Simulation summary

## CoNi7Si3Ge (space group Pm)
PET-OMat-S (machine-learned potential) results
volume per atom: 11.2 Å^3/atom

## GeSi2 (space group P-3m1), +3.6% biaxial strain in the (0001) plane
r2SCAN results
volume per atom: 22.3 Å^3/atom

## TiTaNbN3 (space group Imm2), +1.2% biaxial strain in the (010) plane
LDA results
volume per atom: 10.2 Å^3/atom

## NbHf3O8 (space group P2/m)
PBE results
volume per atom: 12.6 Å^3/atom

## CaMn2Zn3 (space group P6/mmm)
PBE results
volume per atom: 17.9 Å^3/atom

## Y2Sc2AlN5 (space group I4/mmm)
PET-OMAD-S (machine-learned potential) results
volume per atom: 12.1 Å^3/atom

## ScGaAl2N4 (space group Cm), +1.6% biaxial strain in the (010) plane
PBE results
volume per atom: 12.2 Å^3/atom

## Ca2AgGe (space group P4/mmm)
PBE results
volume per atom: 24.6 Å^3/atom

## NiAs-type RhTe
PBEsol results
volume per atom: 19.5 Å^3/atom
measured: volume = 19.51 Å³/atom (diffraction)

## PbTiBr6 (space group P312)
LDA results
volume per atom: 30.1 Å^3/atom

## GeTaCSn (space group P3m1)
LDA results
volume per atom: 18.2 Å^3/atom

## Sb2P2Se3Te3 (space group Pm)
PBE+D3(BJ) results
volume per atom: 26.6 Å^3/atom

## ordered Hf0.25Zr0.25Ti0.5Se2 (space group Pmm2)
MACE-MPA-0 (machine-learned potential) results
volume per atom: 25.7 Å^3/atom

## Nb2SiN (space group P4/mmm)
TPSS results
volume per atom: 14.0 Å^3/atom

## AgCu2Al (space group P3m1)
PET-MAD-S 1.6 (machine-learned potential) results
volume per atom: 13.6 Å^3/atom

## CdHgTe2 (space group P3m1), -2% biaxial strain in the (0001) plane
PET-OMat-S+D3(BJ) (machine-learned potential) results
volume per atom: 34.1 Å^3/atom

## ordered Ga0.5In0.5N (space group P3m1)
MACE-MPA-0 (machine-learned potential) results
volume per atom: 13.9 Å^3/atom

## La2AlRuO6 (space group P4/mmm), at 6 GPa
LAK results
volume per atom: 11.7 Å^3/atom

## CrTiTaN3 (space group P3m1)
PBE results
remark: doubtful
volume per atom: 9.6 Å^3/atom

## NbTi3O8 (space group P2/m), +1% biaxial strain in the (010) plane
PBE results
volume per atom: 11.2 Å^3/atom

## Ti3Mo3Co7 (space group R3m), -1.5% biaxial strain in the (11-20) plane
PET-OMAD-S (machine-learned potential) results
volume per atom: 12.0 Å^3/atom

## BaGd (space group Pm-3m), -1% biaxial strain in the (001) plane
SevenNet-0 (machine-learned potential) results
volume per atom: 46.8 Å^3/atom

## MnCr2S4 (space group C2/m)
PBEsol results
volume per atom: 15.8 Å^3/atom
measured: MnCr2S4 (Fd-3m): volume = 18.45 Å³/atom (diffraction)

## NaInO2 (space group P4mm)
SevenNet-l3i5 (machine-learned potential) results
volume per atom: 14.5 Å^3/atom

## ordered Cd0.8Hg0.2Te (space group R3m), -1.6% biaxial strain in the (0001) plane
PET-OMat-S (machine-learned potential) results
volume per atom: 35.8 Å^3/atom

## HfNi2Si2 (space group I4/mmm), +1% uniaxial strain along [001]
PBEsol results
volume per atom: 13.3 Å^3/atom

## SnSi2Ge3 (space group P3m1), +1% biaxial strain in the (0001) plane
PET-OMAD-S (machine-learned potential) results
volume per atom: 23.8 Å^3/atom

## HgZnSe2 (space group P63mc)
PET-OMat-S (machine-learned potential) results
volume per atom: 27.1 Å^3/atom

## InGa2N3 (space group Cm), Cm order with 44% unlike pairs
GFN1-xTB (tight binding) results
volume per atom: 14.2 Å^3/atom

## Ga3Al2BN6 (space group Cm), at 4 GPa
PBEsol results
volume per atom: 9.9 Å^3/atom

## CsCl-type AgY
r2SCAN results
volume per atom: 23.9 Å^3/atom
measured: volume = 23.70 Å³/atom (diffraction)

## monoclinic AlNbO4 (space group C2/m), +0.5% uniaxial strain along [100]
PBE results
volume per atom: 12.1 Å^3/atom